Computed values

Cu<sub>5</sub>Li<sub>2</sub>S<sub>5</sub> (space group P3m1) by PBEsol => average volume per atom 15.2 Å³ per atom
Cr<sub>2</sub>BaO<sub>3</sub>I (space group P2<sub>1</sub>/m) by r²SCAN+rVV10 => average volume per atom 17.3 Å³ per atom
NiSr<sub>2</sub>Ba<sub>2</sub>O<sub>5</sub> (space group R-3m) by r²SCAN+U => theoretical VBM–CBM gap 2.75 eV
NbSe<sub>2</sub>Cl<sub>2</sub> (space group P-1) by r²SCAN+rVV10 => average volume per atom 23.8 Å³ per atom [observed: volume 23.68 Å³/atom (diffraction)]
AgZrF6 (space group P-1) by r2SCAN => net magnetization 0.00 μ_B/atom
Mn<sub>3</sub>CuLiS<sub>4</sub> (space group Pban) by PBE => D<sub>calc</sub> 3.37 g/cm³, formation energy with respect to competing phases 12 meV per atom, cohesive energy per atom 3.90 eV atom⁻¹
Rh<sub>3</sub>Co<sub>3</sub>Lu<sub>2</sub>B<sub>4</sub> (space group P2/m) by r2SCAN => net magnetization 0.00 μ_B/atom
AlRe<sub>5</sub>HfLu<sub>2</sub> (space group R-3m) by r2SCAN => formation energy from the elements -0.41 eV atom⁻¹
Nb<sub>3</sub>KTe<sub>6</sub> (space group P-62m) by r²SCAN+rVV10 => formation energy from the elements -0.67 eV atom⁻¹
InBiO<sub>3</sub> (space group Pnma) by r²SCAN+rVV10 => D<sub>calc</sub> 9.08 g/cm³, formation energy with respect to competing phases 23 meV per atom, cohesive energy per atom 4.35 eV atom⁻¹
NaBiCu2O4 (space group Imm2) by r2SCAN => formation energy from the elements -1.04 eV atom⁻¹
Cr<sub>2</sub>NiS<sub>4</sub> (space group C2/m) by HSE06 => theoretical smallest direct gap 1.34 eV
Tl4Te3S8 (space group R32) by PBE => D<sub>calc</sub> 5.39 g/cm³, cohesive energy per atom 2.76 eV atom⁻¹
ordered PrBr<sub>1.5</sub>Cl<sub>1.5</sub> (space group P-6) by r²SCAN+rVV10 => D<sub>calc</sub> 4.70 g/cm³, formation energy with respect to competing phases 3 meV per atom
PdCdCs<sub>2</sub>Cl<sub>6</sub> (space group Fm-3m) by r2SCAN => highest magnetic moment on any atom 1.15 Bohr magnetons, net magnetization 0.00 T, FM stabilisation energy against the most favourable competing order -109.6 meV per magnetic atom
CuAsSe<sub>2</sub> (space group Cm) by r²SCAN+rVV10 => formation energy from the elements -0.10 eV atom⁻¹ [observed: CuAsSe2 (phase not stated): formation enthalpy -73.8 kJ/mol (298 K, EMF)]